Simulation summary

Crystal; Symmetry; Case; Theory; Result; expt.
K2AgAs; Cmcm; -; r²SCAN+rVV10; volume 29.0 A^3/atom; K2AgAs (C2221): volume = 29.86 Å³/atom (diffraction)
C6H4O4N2; P2_1/c; -; r²SCAN+rVV10; "crystallographic density Dx 1.76 g cm⁻³; decomposition energy (negative if stable) 597 meV atom⁻¹; cohesive energy (E_coh) 4.89 eV per atom"; -
BaY2S4; Pnma; -; r²SCAN, without spin-orbit coupling, over all directions; conduction-band effective mass 0.55 mₑ; -
La3Ni6Ga2; Im-3m; -; r²SCAN; "crystallographic density Dx 8.06 g cm⁻³; decomposition energy (negative if stable) 55 meV atom⁻¹; cohesive energy (E_coh) 4.52 eV per atom; D(EF) 0.65 per eV per atom"; -
Sm10Te19; P4_2/n; (001) facet; the study of adsorption in HSE06+D4 (starting from r²SCAN+rVV10's structures); "adsorption energy of oxygen from HSE06 with the D4 dispersion correction 0.49 eV; adsorption energy of sulfur from HSE06 with the D4 dispersion correction -0.52 eV; ΔE_O* − ΔE_S* at the HSE06-D4 level 1.014 eV"; -
BeSnP2; I-42d; Ag on Sn's site; r²SCAN, against HSE06's band edges; "acceptor transition level relative to the valence band maximum 0.48 eV; depth of the defect's deepest level from the nearer band edge 0.67 eV"; -
modderite (CoAs); -; -; r²SCAN; E_form -0.19 eV per atom; formation enthalpy = -13.6 kcal/mol (CoP type, 298 K)
LiNiMnO4; Imma; -; HSE06; volume 9.4 A^3/atom; -